Calculated properties

SnGeSi14 (F-43m) by HSE06 hybrid DFT -> lattice constant a 7.808 Å, unit cell dimension c 11.04 Å
FrPbF3 (R3c), Bi replacing Pb, site fraction 1/6 by TASK -> net spin magnetization integrated over the cell 1.008 Bohr magnetons, highest spin moment of any atom 0.444 Bohr magnetons
CaScSe2 (R-3m), (10-10) surface, 5.7 Å film by r2SCAN meta-GGA -> mean distance to the closest neighbouring atom 2.701 Å, film thickness measured between the outermost atomic centers 5.626 Å, shortest nearest-neighbor distance 2.612 Å
Mn4GaAl, film with its surfaces parallel to the (100) planes, ~8 Å thick ({110} of the parent tetragonal lattice) by r2SCAN meta-GGA -> calculated E_gap 0.00 eV
Hf2TiCrN4 (I-4m2), neutral Cr monovacancy, supercell of 32 atoms by PBEsol+DMFT -> maximum dynamically screened moment of a d shell in the paramagnetic state 2.923 Bohr magnetons, instantaneous d-shell moment (maximum over sites) 3.197 Bohr magnetons
PtAu3In2 (C2/m) by DFT-LDA -> mean density of states in a window of roughly ±0.4 eV centred on EF 0.319 states/eV per atom
TiNbV (P4/nmm), neutral Nb monovacancy, 24-atom host supercell, chemical potentials taken from the elemental phases by HSE06 hybrid DFT (remark: doubtful: it includes the strain energy of another functional's geometry) -> formation enthalpy 2.43 eV
(001)-oriented perovskite SrIrO3 surface (Pnma), 5.5 Å thick layer by DFT-LDA (remark: doubtful) -> WF 4.34 eV; vs experimental value: SrIrO3 (orthorhombic perovskite, Pnma): work function 5.3 eV (film, XPS secondary electron cut-off)
Al4Ti3C6 (R-3m), O replacing C (next to 3 Al and 3 Ti), doped with 4.17% oxygen by r2SCAN meta-GGA -> lattice constant a 3.213 Å, unit cell dimension c 47.12 Å, average nearest-neighbor distance at the 6-coordinate dopant site 2.273 Å, change in average atomic volume 0.030 %
La2PtGa (P21/m), (010) surface, 13.0 Å film by DFT (PBEsol) -> γ_surf 1.00 J/m2
(110)-oriented Ni5Si2 surface (Cccm), 10.0 Å thick layer by HSE06 hybrid DFT -> WF 4.82 eV
FrLiPo (P4/nmm), neutral Fr monovacancy, 24-atom host supercell, chemical potentials taken from the elemental phases by PET-MAD-S 1.6 (machine-learned potential) -> formation enthalpy 1.62 eV